Compound	Space group	System	Functional	Remark	Maximum zone-center phonon frequency (no LO-TO splitting) [cm⁻¹]	expt.
Sc2CF2	P-3m1	-	HSE06+D3(BJ)	without LO-TO splitting	688	-
Mo2Ru4AgAl	R-3m, #166	uniaxial [0001] strain of -3.6%, laterally clamped	r2SCAN	without LO-TO splitting	410	-
NbWB2	Pmc2_1, #26	-	PBEsol	without LO-TO splitting	650	-
CsNa2LaCl6	R3, #146	at the lattice parameters of CsNa2YCl6	r2SCAN	without LO-TO splitting	253	-
manganese disilicide	I4/mcm, #140	-	PBEsol	without LO-TO splitting	426	-
RbCN	Pmmn, #59	-	PBEsol	without LO-TO splitting	2114	-
hexagonal perovskite cesium magnesium chloride	-	-	PET-OMat-S (machine-learned potential)	without LO-TO splitting	362	-
ZrNiSi2	P4/nmm, #129	-	PBEsol	without LO-TO splitting	388	-
BaAu2SnS2Se2	C2, #5	-	r2SCAN	without LO-TO splitting	325	-
Pb2SnI6	R-3m, #166	-	LDA	without LO-TO splitting	151	-
Pt3Cd	Pm-3m	+0.8% biaxial strain in the (001) plane	PET-MAD-S 1.6 (machine-learned potential)	without LO-TO splitting	185	-
InAl6P6As	R3m, #160	at the lattice parameters of GaAl6P6As	HSE06	without LO-TO splitting	503	-
RbLi2YCl6	R-3, #148	-	HSE06	without LO-TO splitting	314	-
ZnTeO4	P2/c, #13	-	PBEsol	without LO-TO splitting	751	-
Ti2AgAl3	Cmmm, #65	biaxial ε∥ = +0.75%, (010) plane	PBEsol	without LO-TO splitting	330	-
Hf3V2In	Cmmm, #65	-	MACE-MPA-0 (machine-learned potential)	without LO-TO splitting	141	-
Ba2SrW2O9	R-3m	+2.25% shear strain between [1-100] and [0001]	r2SCAN	without LO-TO splitting	885	-
ScAgCuIn	F-43m, #216	biaxial ε∥ = +1%, (001) plane	HSE06	without LO-TO splitting	214	-
hexagonal lanthanum oxide	-	+1% [1-100] uniaxial strain	PBEsol	without LO-TO splitting	438	unstrained La2O3 (P-3m1): highest zone-centre phonon 408 cm⁻¹ (single crystal, Raman spectroscopy)
Y2Ga3N5	Imm2, #44	-	PET-MAD-S 1.6 (machine-learned potential)	without LO-TO splitting	757	-
Pb2BiInS5	Cmc2_1, #36	at the lattice parameters of Ba2BiInS5	PBEsol	without LO-TO splitting	325	-
La2OS2	P4/nmm, #129	-	LDA	without LO-TO splitting	486	-
ScAgSSe	Cm, #8	-	PBEsol	without LO-TO splitting	300	-
HfW2TiO8	Cmmm	-	PBEsol	without LO-TO splitting	778	-